Task: estimate the r2SCANh, of the electrons alone, at long wavelengths result for In2AlP3 (space group P3m1).
Answer: optical birefringence 0.019 and optical refractive index 2.870

Q: What does DD-r2SCANH with spin-orbit coupling give for LiYMgWN4 (space group P21/c)?
A: The excess of the smallest direct bandgap over the fundamental bandgap at the DD-r2SCANH level is 0.40 eV.

Task: estimate the r2SCAN+U result for bilayer Ruddlesden–Popper La3Ni2O7 (space group Cmcm).
Answer: volume per atom 12.7 Å^3/atom
Experimentally, it has a volume of 12.56 Å³/atom (diffraction).

Q: What does DFT-HSE06 give for BaMg4SnBi2 (space group R-3m)?
A: The volume per atom is 31.0 Å^3/atom.

Task: estimate the DFT-HSE06 result for GaSi2Se (space group P3m1).
Answer: theoretical direct band gap 1.67 eV

Task: estimate the DFT-r2SCAN result for Ti2Nb2In (space group P4/nmm).
Answer: theoretical energy gap 0.00 eV

Task: estimate the r2SCAN+U result for Y2Cr2O7 (space group I41/a).
Answer: volume per atom 11.2 Å^3/atom

Q: What does DFT-r2SCAN give for Be12SiB6 (space group Cm)?
A: The smallest principal value of ħω_p is 4.79 eV, the median-to-maximum ratio of the plasma frequencies along the three principal axes is 0.99, the total solar absorptance of a smooth, flat surface is 44 %, the visible light transmission (VLT) at 10 nm film thickness is 83 %, the plasmonic FOM (−Re ε/Im ε) at 633 nm is 1.38 and the power reflection coefficient at 633 nm is 61 %.

Q: What does r2SCAN+rVV10 give for YTc3Si2 (space group Cccm)?
A: The volume per atom is 16.2 Å^3/atom.

Q: What does DFT-r2SCAN give for YTiSbO6 (space group P312)?
A: The bulk modulus B is 162 GPa.

Task: estimate the phonons at Γ and the response to a field (r2SCAN) result for β-FeP4 (space group C2/c).
Answer: static dielectric constant εs (AMSET input) 19.5 and effective polar optical phonon energy 47 meV

Task: estimate the DFT-HSE06 result for InAlTe2I2 (space group Pc).
Answer: theoretical direct band gap 2.11 eV and theoretical band gap with SOC 1.76 eV

Q: What does r2SCAN+U give for KBaCuO3 (space group Pbca)?
A: The bulk modulus B is 50 GPa.

Task: estimate the DFT-r2SCAN result for YNbN2 (space group R-3m).
Answer: heat of formation -1.56 eV atom⁻¹

Task: estimate the DFT-HSE06 result for CaTa2O4 (space group Pbcm) (temperature: 300).
Answer: κph at 300 K along the most thermally conductive direction, from the BTE at the HSE06 level 47.91 W/mK, isotopically pure mean κL at 300 K (HSE06, BTE) 35.82 W/mK, four-phonon scattering fraction for heat-carrying phonons at 300 K (BTE, HSE06) 3.1 %, κ-weighted median phonon MFP (HSE06, BTE, 300 K) 92.8 nm, a-axis lattice thermal conductivity at 300 K (BTE, HSE06) 47.00 W/mK and κL along b at 300 K (BTE, HSE06) 10.70 W/mK

Q: What does DFT-r2SCAN give for HfGeO4 (space group Cmmm) (temperature: 300, grain: 20)?
A: The lattice thermal conductivity κL in the c direction at 300 K from the phonon BTE with the r2SCAN functional is 25.01 W/mK.